Computed values

Within SevenNet-0 (machine-learned potential), Co3Pd (P-6m2, hexagonal) (remark: without LO-TO splitting) is found to have a top zone-centre optical mode of 301 1/cm.

An ultrathin sheet of GaGe2SbS5 was studied in PBE (remark: doubtful), where its ionization potential equals 5.7 eV.

ordered NbAs0.5P0.5 (Imm2, orthorhombic) (+1% uniaxial strain along [100], other dimensions held) was studied in LDA (remark: doubtful), where its electronic density of states near the Fermi level (within about 0.2 eV) equals 0.187 states/eV per atom.

rock-salt LaAs (Fm-3m) was studied in rSCAN, where its cell volume per atom equals 30 Å³/atom. Experimentally, it has a volume of 28.72 Å³/atom (diffraction).